Simulation summary

| formula | symmetry | system | method | result | lab value |
|---|---|---|---|---|---|
| ordered Sn1.5Si1.5N4 | Pm | Al incorporated on the Si sublattice (Al_{Si}) (site 1 of 3), 1 in 6 | r²SCAN | unit cell dimension a 8.261 Å; cell length b 3.153 Å; c lattice constant 8.090 Å; average distance from the impurity site to the 4 nearest atoms 1.858 Å; ΔV_atom/V_atom 0.254 % | - |
| InGaAl2Sb4 | P-4m2 | Ge substituting for Sb (next to 2 Al and 2 In), 6.25% Ge | GGA-PBE | unit cell dimension a 4.436 Å; c lattice constant 12.67 Å; average distance from the impurity site to the 4 nearest atoms 2.588 Å; ΔV_atom/V_atom -1.319 % | - |
| alpha-silicon nitride | - | C incorporated on the N sublattice (C_{N}) (site 2 of 4), 1 in 16 | GGA-PBE | unit cell dimension a 7.923 Å; c lattice constant 5.615 Å; average distance from the impurity site to the 3 nearest atoms 1.825 Å; ΔV_atom/V_atom 1.144 % | - |
| ordered W0.5Mo0.5Se2 | C2/m | - | PBE+D3(BJ) | unit cell dimension a 26.13 Å; cell length b 3.280 Å; c lattice constant 5.683 Å; crystallographic density D_x 8.323 g/cm^3; avg. NN distance r_NN 2.531 Å; angle β between the conventional lattice vectors a and c 102.6 degrees | - |
| potassium lutetium sulfide | R-3m | Sr incorporated on the K sublattice (Sr_{K}), 14.3% Sr | GGA-PBE | unit cell dimension a 3.972 Å; c lattice constant 21.62 Å; average distance from the impurity site to the 6 nearest atoms 3.069 Å; ΔV_atom/V_atom -2.200 % | - |
| thoria | I4/mmm | N incorporated on the O sublattice (N_{O}), under -2% of biaxial strain in the (001) plane, 1 in 16 | GGA-PBEsol | unit cell dimension a 3.854 Å; c lattice constant 5.653 Å; average distance from the impurity site to the 4 nearest atoms 2.394 Å; ΔV_atom/V_atom 0.416 % | - |
| Pb2Sn4Se3Te3 | P2/m | - | GGA-PBEsol | unit cell dimension a 7.539 Å; cell length b 4.365 Å; c lattice constant 10.71 Å | - |
| LaBi2FeO6 | R3 | - | GGA-PBEsol | unit cell dimension a 5.911 Å; c lattice constant 14.58 Å | - |
| scheelite-type zirconium orthosilicate | - | - | GGA-PBEsol | unit cell dimension a 4.734 Å; c lattice constant 10.46 Å; crystallographic density D_x 5.191 g/cm^3; avg. NN distance r_NN 1.738 Å; shortest interatomic distance 1.658 Å | a = 4.738, c = 10.506 Å, density 5.19 g/cm³ (scheelite type) |
| ZnSiN2 | P3m1 | - | GGA-PBEsol | unit cell dimension a 3.044 Å; c lattice constant 5.210 Å; crystallographic density D_x 4.826 g/cm^3; avg. NN distance r_NN 1.781 Å; shortest interatomic distance 1.654 Å | - |
| InI | C2/c | Zn substituting for In, 1 in 14 | r²SCAN | unit cell dimension a 4.964 Å; cell length b 12.79 Å; c lattice constant 4.600 Å; average distance from the impurity site to the 7 nearest atoms 3.170 Å; ΔV_atom/V_atom -3.676 % | - |
| w-boron nitride | P63mc | Si incorporated on the N sublattice (Si_{N}), under -0.75% of biaxial strain in the (0001) plane, 1 in 18 | GGA-PBEsol | unit cell dimension a 2.523 Å; c lattice constant 4.317 Å; average distance from the impurity site to the 4 nearest atoms 1.819 Å; ΔV_atom/V_atom 2.563 % | - |